| Compound | Symmetry | Case | Functional | Result | experiment |
|---|---|---|---|---|---|
| orthorhombic RuAgO<sub>3</sub> | Pmmm | - | BEEF-vdW | calculated E<sub>gap</sub> 0.00 eV | - |
| trigonal In<sub>4</sub>N<sub>3</sub>Sb | P3m1 | same cell size and shape as In<sub>4</sub>N<sub>3</sub>As | DFT-r2SCAN | mean distance to the closest neighbouring atom 2.217 Å; average distance from the Sb site to its 4 nearest neighbors 2.734 Å | - |
| hexagonal titanium monocarbide (TiC) | P-6m2 | - | PBEsol+DMFT | maximum long-time d-shell magnetic moment in the paramagnetic phase 0.000 Bohr magnetons; largest instantaneous d-shell moment m<sub>inst</sub> 1.490 Bohr magnetons; mass enhancement factor 1.069 | - |
| Heusler FeCo<sub>2</sub>Ga | - | uniaxial strain ∥ [111]: -1.5% | DFT-HSE06 | net magnetization 1.47 μB per atom | unstrained FeCo2Ga (Fm-3m): saturation moment per atom = 1.26 μB |
| tetragonal B<sub>3</sub>N<sub>2</sub>P | I-4m2 | (110) in-plane biaxial strain of -0.75% | GFN1-xTB (tight binding) | atomic volume 7.7 Å^3/atom | - |
| orthorhombic Ru<sub>4</sub>NiPdAl<sub>4</sub> | Amm2 | - | r2SCAN+rVV10 | ΔH<sub>f</sub> -0.45 eV per atom | - |
| trigonal RuCu<sub>2</sub>Al<sub>2</sub> | P3m1 | - | DFT-HSE06 | calculated E<sub>gap</sub> 0.00 eV | - |
| tetragonal Li<sub>5</sub>PS | P4/mmm | - | r2SCAN+D3(BJ)-ATM | directional harmonic mean hole mass ⟨1/m<sub>h</sub>*⟩⁻¹ 0.452 m_e | - |
| La2Rh | P-3m1 | - | DFT-PBEsol | θ<sub>D</sub>^el 143.6 K | - |
| tetragonal Pt<sub>2</sub>AuCu<sub>5</sub> | I4/mmm | - | SOGGA | density of states within about 0.2 eV of the Fermi energy 0.377 states/eV per atom | - |
| trigonal Sc<sub>2</sub>InN<sub>3</sub> | P-3m1 | -3.6% biaxial (0001) strain at constant perpendicular cell length | PBE0 | calculated minimum direct band gap 3.833 eV | - |
| hexagonal SrPdAu<sub>4</sub> | P-6m2 | - | DFT-HSE06 | ΔH<sub>f</sub> -0.52 eV per atom | - |
| trigonal Ga<sub>7</sub>AlS<sub>8</sub> | P3m1 | - | rVV10 | atomic volume 22.4 Å^3/atom | - |
| PtLi2In | P4/mmm | - | DFT-r2SCAN | ΔH<sub>f</sub> -0.54 eV per atom | - |
| orthorhombic Ti<sub>3</sub>Ir<sub>2</sub>NiZnAl<sub>2</sub> | Amm2 | - | DFT-r2SCAN | ΔH<sub>f</sub> -0.77 eV per atom | - |
| MgCd3Zn2Se6 | P1 | - | r2SCAN+rVV10 | calculated E<sub>gap</sub> 1.57 eV | - |